Simulation summary

Formula, Space group, Case, experiment, Theory, Remark, Result
2H-BaNiO3, P63/mmc, -, volume = 13.20 Å³/atom (diffraction), r2SCAN+U, -, volume 13 Å3/atom
ZnNb4S8, P63/mmc, (0001) surface, -, the study of adsorption in HSE06+D4 (starting from r2SCAN's structures), -, adsorption energy ΔE_H calculated with HSE06+D4 -0.42 eV
monoclinic Gd2MgBe2Si2O10, "P21/c, #14", -, -, an estimate of Ce³⁺'s light (r2SCAN+U ΔSCF and a learned potential's force constants), -, Ce(III) luminescence Stokes shift (est.) 0.18 eV; estimated bandwidth of each component of the Ce³⁺ emission doublet at 300 K 189 meV
cubic Lu3AlN, "Pm-3m, #221", (210) slab, -, r²SCAN, -, work function Φ 3.4 eV
ZnAl16Sn7O32, Pm, -, -, r2SCANh, -, heat of formation -2.7 eV atom⁻¹
rhombohedral PbBi2S4, "R-3m, #166", -, -, r2SCAN+rVV10, -, shear modulus 23 GPa; E-modulus 58 GPa
chalcopyrite BeCN2, "I-42d, #122", -, -, r2SCAN+rVV10, -, volumetric mass density 3.35 g cm⁻³; energy relative to competing phases 112 meV atom⁻¹; E_coh 5.83 eV atom⁻¹
tetragonal LaZn2Ga4, "P-4m2, #115", -, -, GGA-PBEsol, -, heat of formation -0.3 eV atom⁻¹
rhombohedral Sn5V6O24, "R3, #146", -, -, r²SCAN, -, volume 16 Å3/atom
cubic TiV2O7, "Pa-3, #205", -, -, "r2SCAN, from the elastic constants", -, longitudinal elastic wave velocity of the polycrystalline aggregate 6.59 km/s; shear-wave speed in the polycrystal 3.75 km/s; elastic Debye temperature 493 K
monoclinic Nd7ThRu8O24, "Pm, #6", -, -, r²SCAN, 4f moments left out; the magnetic order is undecided, net magnetization 0.0 μB/atom
orthorhombic YFeSi, "Pnma, #62", -, -, r²SCAN, -, shear modulus 55 GPa; E-modulus 138 GPa
orthorhombic Hf5Ti2N8, "Immm, #71", compare: mixture, -, RPBE against the same mixture relaxed again, -, RPBE formation energy with respect to the mixture of competing phases 20 meV atom⁻¹
trigonal Sc2WOs3, "P-3m1, #164", -, -, r²SCAN, -, heat of formation -0.4 eV atom⁻¹
SiAsSe, Pnna, -, -, r2SCAN+rVV10, -, net magnetization 0.0 μB/atom
orthorhombic TiRhSi, "Pnma, #62", -, -, r²SCAN, -, bulk modulus K 202 GPa